First-principles data

crystal, symmetry, case, observed, functional, remark, result
CH7P7O4, Pc, -, -, rVV10, -, average electron effective mass 2.63 mₑ
Ru2B3, P63/mmc, -, -, TASK, -, density of states within about 0.2 eV of the Fermi energy 0.170 states/eV per atom
ordered Mg0.5Zn0.25Hg0.25Se, Cm, -2% [100] uniaxial strain, -, BEEF-vdW, -, energy difference ΔE with respect to the unstrained lattice 2.031 meV atom⁻¹; uniaxial stress (tension positive) -1.158 GPa
CdIr3La2Si4, P-4m2, under 1.5 GPa, -, DFT-PBEsol, -, mean atomic volume 17.9 A^3/atom
Al2NiRu4Ta, R-3m, -, -, DFT-PBEsol, -, density of states within about 0.2 eV of the Fermi energy 0.534 states/eV per atom
C4H8N2O4, C2/m, -, volume 9.35 Å³/atom (diffraction), HSE06+D3(BJ), -, mean atomic volume 9.3 A^3/atom
InPtMnTi, F-43m, -, -, PET-OMat-S (machine-learned potential), -, heat of formation -0.33 eV per atom
Zn3PbS2Se2, Cmm2, -, -, HLE17, -, average electron effective mass 0.34 mₑ
PtMg2Sr, Cmcm, -, -, PET-OMat-S (machine-learned potential), -, mean atomic volume 25.2 A^3/atom
ordered Sn0.1875Ge0.75Si0.0625, R3m, -, -, DFT-HSE06, -, heat of formation 0.06 eV per atom
LaSb2, P4/nmm, -, -, DFT-HSE06, -, mean atomic volume 30.1 A^3/atom
Sn2CdPbTeSe3, Pmmm, -, -, DFT-r2SCAN, -, mean atomic volume 27.9 A^3/atom
CuAlBaTe2Se, Cmc2_1, -, -, PET-OMat-S (machine-learned potential), -, frequency of the lowest Γ-point optical mode (negative values denote imaginary frequencies) 29.02 1/cm
CaBeO2, I-42d, -, -, DFT-HSE06, -, calculated bandgap 6.70 eV
NbGdO4, I4_1/a, "under biaxial strain of +2.4% in the (001) plane, other dimensions fixed", -, DFT-PBEsol, -, total magnetic moment per atom 1.17 μ_B/atom
Mg3Zn2Se2Te3, Imm2, -, -, MACE-MPA-0 (machine-learned potential), -, incompressibility 43 GPa
LaTlS2, R-3m, -, -, DFT-PBEsol, -, harmonic average of the effective mass of holes over crystal directions 0.393 mₑ; VRH shear modulus G 23.01 GPa; VRH Young's modulus 59.14 GPa; elastic constant C11 82.08 GPa; elastic constant C12 28.46 GPa
Os4MnV5, P4/mmm, -, -, HISS, -, calculated bandgap 0.00 eV
Cl, Cmce, -, -, DFT (LDA), doubtful: it relaxed to a cell whose proportions differ from the given one's by over 8%, frequency of the lowest Γ-point optical mode (negative values denote imaginary frequencies) 32.18 1/cm
Zn2Ba2As2O, I4/mmm, -, -, DFT-PBEsol, -, density of states within about 0.2 eV of the Fermi energy 0.252 states/eV per atom
AlBN2, R3m, lattice fixed to that of GaBN2, -, G0W0+BSE, -, n at 589 nm including e–h interaction 2.204
Y4Pt3Ga, Pmm2, +2% biaxial strain in the (001) plane, -, DFT-r2SCAN, -, largest Ga–ligand distance in the first coordination shell 3.068 Å; strain perpendicular to the (001) plane -2.048 %
Bi2Te3-type In2Te3, R-3m, -, "In2Te3 (F-43m): formation enthalpy -47.4 kcal/mol (298 K, combustion calorimetry)", PET-MAD-S 1.6 (machine-learned potential), doubtful: it includes the strain energy of another functional's geometry, heat of formation -0.39 eV per atom
Mo6Ta5Nb, Immm, under 3 GPa, -, DFT-r2SCAN, -, largest Nb–ligand distance in the first coordination shell 2.772 Å; ΔV/V -1.232 %